DFT results

Formula, Space group, Case, Theory, Remark, Formation energy [eV atom⁻¹], expt.
AlSb, Cm, -, HSE, doubtful: it includes the strain energy of another functional's geometry, 0.14, "AlSb (F-43m): formation enthalpy = -12.034 kcal/mol, or -0.26092 eV/atom (298 K)"
Tl2SrZn2S4, C2/m, -, DFT-LDA, doubtful: it includes the strain energy of another functional's geometry, -0.94, -
Cr2MoVN4, P3m1, P3m1 atomic arrangement with 4% mixed pairs, GGA-PBEsol, -, -0.81, -
B4NPAs2, P-4m2, -, AM05, -, 0.00, -
CuPtNiGa, P4/nmm, -, r²SCAN, doubtful: it includes the strain energy of another functional's geometry, -0.27, -
MgLu2HfO6, R3, -, r²SCAN, -, -3.68, -
MnFePd2Ni4, P4/mmm, -, PET-OMat-S (machine-learned potential), -, -0.10, -
FePtNi, Amm2, -, SevenNet-l3i5 (machine-learned potential), doubtful: it relaxed to a cell whose proportions differ from the given one's by over 8%, -0.16, -
WTi2SiC4, P3m1, -, SCAN, doubtful: it includes the strain energy of another functional's geometry, -0.02, -
TiAuF6, Fm-3m, -, r²SCAN, -, -2.53, -
In3NAsSb, Cm, Cm atomic arrangement with 67% mixed pairs, BEEF-vdW, doubtful: it includes the strain energy of another functional's geometry, 0.15, -
K3CrO8, I-42m, -, r²SCAN, -, -1.28, -
Au4Ga3Pb3, P3m1, -, PET-OMAD-S (machine-learned potential), -, -0.11, -
V2TiReS8, Pmm2, -, rVV10, -, -1.00, -
Si2SO3, C2, C2 order with 38% unlike pairs, HSE, -, -2.36, -
Sc2InS, R-3m, -, AM05, -, -1.19, -
ordered La4ScSbSe0.5S1.5, C2/m, -, GGA-PBEsol, -, -1.15, -
rock-salt ZrS, Fm-3m, -, RPA@r2SCAN, doubtful: it includes the strain energy of another functional's geometry, -1.62, -
C15 ZrMn2, Fd-3m, -, GGA-PBEsol, -, -0.23, ZrMn2 (P63/mmc): formation enthalpy = -66.6 kJ/mol (high-temperature drop calorimetry)
KAuC2N2, R-3m, -, GGA-PBEsol, -, 0.00, -
YIr2Zn3, P6/mmm, -, r²SCAN, -, -0.48, -
TiTa4Re5, P4/mmm, -, DFT-LDA, doubtful: it includes the strain energy of another functional's geometry, -0.38, -
Ce2Pt4ZnSn3, P-4m2, -, HSE, doubtful: it includes the strain energy of another functional's geometry, -1.13, -
Cs2AuI3Br2, P-1, -, BEEF-vdW, doubtful: it includes the strain energy of another functional's geometry, -1.11, -